DFT results

crystal, symmetry, case, functional, remark, result, experiment
Sr3P4, Fdd2, at 600 K, r2SCAN+rVV10, -, 50% quantile of the κL-weighted phonon frequency distribution for a 100 nm grain size 49 cm-1; 90% quantile of the κL-weighted phonon frequency distribution for a 100 nm grain size 107 cm-1, -
LiSi2N3, Cmc2_1, holes, HSE06+SOC, -, Seebeck coefficient at 600 K and a carrier concentration of 1e+18 cm⁻³ 762 uV/K; Seebeck coefficient at 600 K and a carrier concentration of 1e+19 cm⁻³ 564 uV/K; Seebeck coefficient at 600 K and a carrier concentration of 1e+20 cm⁻³ 366 uV/K; Seebeck coefficient at 600 K and a carrier concentration of 1e+21 cm⁻³ 173 uV/K, -
stannite Cu2MgSnS4, -, -, r2SCAN+SOC, "The undoped crystal's own electrons and holes change the coefficient by 10 μV/K or more up to 10¹⁸ per cm³ at 600 K and up to 10¹⁹ at 900 K, and the second set's often at heavier doping and lower temperature too. Those values, of which some even have their sign reversed, hang on the gap, and on giving electrons and holes the same relaxation time. r2SCAN usually makes a gap too narrow. HSE06 gives these bands a gap of 1.47 eV", undoped Seebeck coefficient at 300 K -718 uV/K; undoped Seebeck coefficient at 600 K -331 uV/K; undoped Seebeck coefficient at 900 K -209 uV/K, -
PrIn2Cl5, Pnma, -, r2SCAN and r2SCAN+rVV10, -, highest polar LO phonon frequency 252 cm-1, -
Be2Si2AsP3, C2, at 600 K, r²SCAN, -, frequency at 50% cumulative lattice thermal conductivity 86 cm-1; frequency at 90% cumulative lattice thermal conductivity 183 cm-1, -
KBiS2, R-3m, -, r2SCAN and r2SCAN+rVV10, -, ion-clamped dielectric constant 6.95; phonon contribution to the static permittivity 34.1; refraction index 2.64; optical birefringence 0.756; normal-incidence reflectance below the band gap 0.202; electronic polarisability 17.0 Å³ per formula unit, -
X1-Y2SiO5, -, -, r²SCAN, without LO-TO splitting, highest-frequency Γ mode without LO–TO splitting 1044 cm-1, Y2SiO5 (C2/c): highest zone-centre phonon 970.5 cm⁻¹ (infrared generalized ellipsometry)
Al2SbP, I-42d, -, r2SCAN+SOC, -, Seebeck coefficient at zero doping and 900 K with 1/τ(E) ∝ DOS(E) -479 uV/K, -